| compound | space group | system | functional | remark | result | experiment |
|---|---|---|---|---|---|---|
| ZrTi$_2$O$_6$ | P1, #1 | - | DFT-r2SCAN | - | depth of the self-trapped electron's level 1.22 eV; electron self-trapping energy 0.48 eV; self-trapping energy of an electron on a metal or metalloid 0.48 eV | - |
| Ga2BiP | I-42d | interstitial Zn | a hydrogen-like model (on r²SCAN+rVV10's band mass) | a hydrogen-like estimate | defect's donor level by HSE06, below the conduction-band bottom 0.00 eV; defect's deepest level by HSE06, from the nearer band edge 0.01 eV | - |
| ScZrSn | P4/nmm, #129 | - | DFT-r2SCAN | - | formation energy -0.62 eV/atom | - |
| LiIrO$_3$ | Pmma, #51 | (010)-oriented surface | DFT-r2SCAN | - | surface energy 1.51 J/m2 | - |
| BiGa$_7$Si$_8$O$_{28}$ | P1, #1 | - | DFT-r2SCAN | - | volume 11.3 Å³/atom | - |
| CaMg$_{14}$FeO$_{16}$ | Pmmm, #47 | (100)-oriented surface | r²SCAN+U+rVV10 | - | surface energy 1.10 J/m2 | - |
| Sc$_6$IrAg$_5$ | Cmmm, #65 | (010)-oriented surface | DFT-r2SCAN | - | work function 3.71 eV | - |
| MgZrO3 | R3c | (11-20) surface | HSE06, as a correction to r²SCAN+rVV10 | - | ionisation energy by HSE06 8.20 eV; electron affinity by HSE06 at the most stable face 1.74 eV | - |
| RbTmW2O8 | P-3m1 | - | DFT-HSE06 | - | volume 20.2 Å³/atom | - |
| bismuth orthotantalate (BiTaO$_4$) | Pbcn, #60 | - | DFT-r2SCAN | - | volume 14.2 Å³/atom | BiTaO4 (Pnna): volume = 13.72 Å³/atom (diffraction) |
| Sc2Te | Pnma | (301) surface | r²SCAN+rVV10 | - | work function 3.66 eV | - |
| CdBeSe$_2$ | Pna2$_1$, #33 | (010)-oriented surface | DFT-r2SCAN | - | surface energy 0.37 J/m2 | - |
| Cu3MgFe2O8 | C2/m | - | r²SCAN+U | - | formation energy -1.22 eV/atom | - |
| Nb$_{48}$BeSi$_{15}$ | P1, #1 | - | DFT-r2SCAN | - | bulk modulus 189 GPa | - |
| Ag$_{16}$In$_7$SbB$_8$S$_{32}$ | I$\bar{4}$, #82 | - | HSEsol | - | volume 19.8 Å³/atom | - |
| Nb5Se8 | C2/m | - | r²SCAN+rVV10 | - | elongation of the equilibrium shape 1.07; flatness of the equilibrium shape 4.63; share of the equilibrium shape on its main form of face 70 %; mean surface energy of the equilibrium shape 0.48 J/m²; formation energy of a 5 nm particle -0.897 eV per atom; sphericity of the equilibrium shape 0.62 | - |
| CaGd$_2$O$_4$ | Pnma, #62 | - | DFT-r2SCAN | - | largest atomic moment 6.85 μB; magnetisation 0.00 T; lead of parallel spins over the best other order -4 meV per magnetic atom | - |
| zirconium trisulphide (ZrS$_3$) | P2$_1$/m, #11 | - | optB86b-vdW | - | net magnetic moment 0.00 μB/atom | - |
| half-Heusler MgCuSb | - | (100)-oriented surface | r²SCAN+rVV10 | - | surface energy 1.07 J/m2 | - |
| BaLaO | P4/nmm | neutral O vacancy, O-rich | DFT-r2SCAN | - | formation energy 6.56 eV | - |
| HgC$_3$N$_2$H$_6$Cl$_2$ | Fddd, #70 | - | r²SCAN+rVV10 | - | formation energy -0.25 eV/atom | - |
| Be$_2$GeSiP$_4$ | I$\bar{4}$, #82 | (211)-oriented surface | r²SCAN+rVV10 | - | surface energy 1.44 J/m2 | - |
| TaPt$_6$Zn | P4/mmm, #123 | - | DFT-PBEsol | - | formation energy -0.62 eV/atom | - |
| TaW7 | Im-3m | (110) surface | RPBE | - | adsorption energy of CO by RPBE -1.711 eV | - |